DFT results

- K2Se5 in C2/m, at 2 GPa: HSE longest Se bond length in the first coordination shell 2.642 Å, ΔV/V_0 -8.769 %
- WPO4F in C2/c: r²SCAN calculated E_gap 0.00 eV
- Sr2SnO4 in P42/ncm, +1% uniaxial strain along [001]: BEEF-vdW calculated E_gap 2.62 eV; vs observed: unstrained Sr2SnO4 (Cmce): optical gap 4.6 eV (roughly, at an unstated temperature, by optical absorption)
- orthorhombic aluminum titanate (Al2TiO5) in No. 58, cell parameters taken from Al2SiO5: GGA-PBEsol calculated E_gap 3.82 eV
- orthorhombic Ga2BaSe4 in No. 66, biaxially strained by +2.25% in the (010) plane: PET-MAD-S 1.6 (machine-learned potential) volume per atom 30.2 Å³/atom
- rhombohedral Nb3ZrSe8 in No. 166, cell parameters taken from ZrTi3Se8: r²SCAN+rVV10 DOS within ~0.4 eV of E_F 0.543 states/eV per atom
- orthorhombic Pb7Lu3 in No. 65: HSE volume per atom 27.8 Å³/atom
- monoclinic Ti3PbO7 in No. 11, ε_[100] = -3%, uniaxial: r²SCAN volume per atom 12.0 Å³/atom
- tetragonal SnFe2Ti in No. 123: GGA-PBEsol (remark: without LO-TO splitting) highest Γ-point phonon frequency 304 cm-1
- triclinic AgV2O6 in No. 2: GGA-PBEsol formation energy -1.87 eV per atom
- monoclinic nickel tungstate (NiWO4) in No. 13: PBEsol+SOC maximum local spin moment 1.523 μB, maximum absolute site-resolved orbital moment m_orb 0.157 μB; vs observed: ordered moment 2.25 μB (single crystal, for Ni, single-crystal neutron diffraction)
- 3R-CuCNS: HSEsol calculated E_gap 3.42 eV; vs observed: band gap 3.6 eV (beta, hexagonal (rhombohedral), powder, UV-visible absorption)
- MgPd5Sn in P4/mmm: GGA-PBEsol formation energy -0.46 eV per atom
- orthorhombic Zn8SSe2Te5 in No. 25: r²SCAN m_h* (harmonic average over directions) 0.295 m₀
- orthorhombic Al3GaP2As2 in No. 35: r²SCAN calculated E_gap 1.60 eV
- monoclinic Cs3GeSb3 in No. 8: HSE calculated lowest direct band-gap energy E_dir 0.418 eV
- cubic Al4CoMgO8 in No. 216: LDA+U maximum local spin moment 2.570 μB
- orthorhombic BiLu5S4 in No. 71: HSE formation energy -1.69 eV per atom
- C6H10S2 in P21/c: r²SCAN+D3(BJ) calculated lowest direct band-gap energy E_dir 3.669 eV
- triclinic CuY3S6 in No. 2: MACE-MPA-0 (machine-learned potential) formation energy -1.49 eV per atom
- YBiO4 in I41/amd: HSE calculated lowest direct band-gap energy E_dir 2.490 eV
- alpha-PtTi: PBEsol+DMFT largest screened d-shell local moment in the paramagnetic phase 0.211 μB, largest instantaneous d-shell moment m_inst 1.614 μB, effective mass enhancement 1.206
- tetragonal strontium peroxide (SrO2) in No. 139, external pressure of 9 GPa: r²SCAN calculated lowest direct band-gap energy E_dir 3.412 eV
- rhombohedral BiPbCa2O6 in No. 146, biaxially strained by -1.5% in the (10-10) plane: r²SCAN DOS within ~0.2 eV of E_F 0.189 states/eV per atom, ΔE vs. the undeformed cell 3.926 meV/atom, average in-plane stress (tensile positive) -2.639 GPa